Ba2B5O9(OH) (P21/c): calculated and measured properties

Volume
- calculated, r2SCAN: 11.73 Å³/atom
- lab: 11.64 Å³/atom (293 K, diffraction)